PBE run on AlGa2P2As in P3m1, biaxially strained by -2.4% in the (0001) plane finished: calculated band gap = 1.10 eV
r2SCAN+rVV10 run on PbAl2B2O7 in R32 finished: calculated band gap = 5.01 eV
BLYP run on hexagonal CdTe finished: calculated band gap = 0.34 eV [observed: CdTe (wurtzite, P63mc): band gap = 1.53 eV (nanostructure, micro-photoluminescence)]
GW (G0W0 from PBEsol) run on cristobalite-type BAsO4 in I-4 finished: calculated band gap = 7.35 eV
PBEsol run on zirconium tin selenide (ZrSnSe4) in Cmmm finished: calculated band gap = 0.00 eV
PBE run on 1T-FeCl2, C2/m starting geometry finished: calculated band gap = 0.00 eV
PBEsol run on GeTiO3 in P4mm finished: calculated band gap = 1.56 eV
GLLB-SC run on B2CS in R3m, biaxially strained by +2.4% in the (11-20) plane finished: calculated band gap = 1.78 eV